Calculated properties

DFT (r2SCAN) run on KSbO3 in R-3 finished: bulk modulus B = 77 GPa
DFT (r2SCAN) run on orthorhombic SnNiSc in #62 finished: bulk modulus B = 109 GPa
DFT (r2SCAN) run on tetragonal CuSrF₄ in #140 finished: bulk modulus B = 74 GPa
DFT (r2SCAN) run on orthorhombic Mn₂ScB in #63 finished: bulk modulus B = 88 GPa
DFT (r2SCAN) run on hexagonal SnZnCa in #186 finished: bulk modulus B = 52 GPa
DFT (r2SCAN) run on cubic PbZrO3 in Pm-3m finished: bulk modulus B = 171 GPa; vs experimental value: PbZrO3 (orthorhombic (I), Pbam): bulk modulus = 154 GPa (K0' fixed at 4, Birch-Murnaghan fit, X-ray diffraction)
DFT (r2SCAN) run on monoclinic Rb₂AsS₃ in #12 finished: bulk modulus B = 15 GPa
DFT (r2SCAN) run on tetragonal Al₂GaTi₃ in #123 finished: bulk modulus B = 124 GPa
DFT (r2SCAN) run on orthorhombic MgB₄ in #62 finished: bulk modulus B = 165 GPa
DFT (r2SCAN) run on L12 Pt₃Mn in #221 finished: bulk modulus B = 229 GPa
r2SCAN+U run on antipovite (Cu₅O₁₀P₂) finished: bulk modulus B = 77 GPa
DFT (r2SCAN) run on rhombohedral ZrAlN₂ in #166 finished: bulk modulus B = 257 GPa
r2SCAN+rVV10 run on MnN in F-43m finished: bulk modulus B = 161 GPa; vs experimental value: MnN (I4/mmm): bulk modulus = 173 GPa (powder, X-ray diffraction in a diamond anvil cell)
DFT (r2SCAN) run on hexagonal Ir₃Li in #194, treated as non-magnetic finished: bulk modulus B = 264 GPa
DFT (r2SCAN) run on Li3SeF in Pm-3m finished: bulk modulus B = 51 GPa
r2SCAN+U run on RaCaFe4O7 in Cc finished: bulk modulus B = 102 GPa
DFT (r2SCAN) run on monoclinic CuCa₂Ge₂ in #12 finished: bulk modulus B = 61 GPa
DFT (r2SCAN) run on La5Sb4S in I4/m finished: bulk modulus B = 59 GPa
r2SCAN+U run on triclinic Cu₅Bi₂B₄O₁₄ in #2 finished: bulk modulus B = 67 GPa
DFT (r2SCAN) run on tetragonal TaZr₄N₄ in #87 finished: bulk modulus B = 244 GPa
DFT (r2SCAN) run on MnNi2 in I41/amd finished: bulk modulus B = 174 GPa
r2SCAN+U run on rhombohedral VAlO₃ in #148 finished: bulk modulus B = 240 GPa
DFT (r2SCAN) run on α-Sn in Fd-3m finished: bulk modulus B = 43 GPa; vs experimental value: bulk modulus = 42.6 GPa (α (diamond cubic))
DFT (r2SCAN) run on UTaC2 in R-3m finished: bulk modulus B = 224 GPa
DFT (r2SCAN) run on orthorhombic ZnBa₂GeSi₂ in #69 finished: bulk modulus B = 54 GPa
r2SCAN+rVV10 run on tetragonal Co₂K₄Fr₂O₅ in #136 finished: bulk modulus B = 42 GPa
DFT (r2SCAN) run on orthorhombic RhMn₂ in #63 finished: bulk modulus B = 135 GPa
DFT (r2SCAN) run on monoclinic Ni₂NbSe₃ in #11 finished: bulk modulus B = 31 GPa
DFT (r2SCAN) run on hexagonal CdNiLa in #189 finished: bulk modulus B = 72 GPa
DFT (r2SCAN) run on alpha-Zn₂BaAs₂ finished: bulk modulus B = 59 GPa
r2SCAN+U run on tetragonal Ni₂AgKF₆ in #123 finished: bulk modulus B = 95 GPa
DFT (r2SCAN) run on tetragonal Ru₂LaSi₂ in #139, treated as non-magnetic finished: bulk modulus B = 126 GPa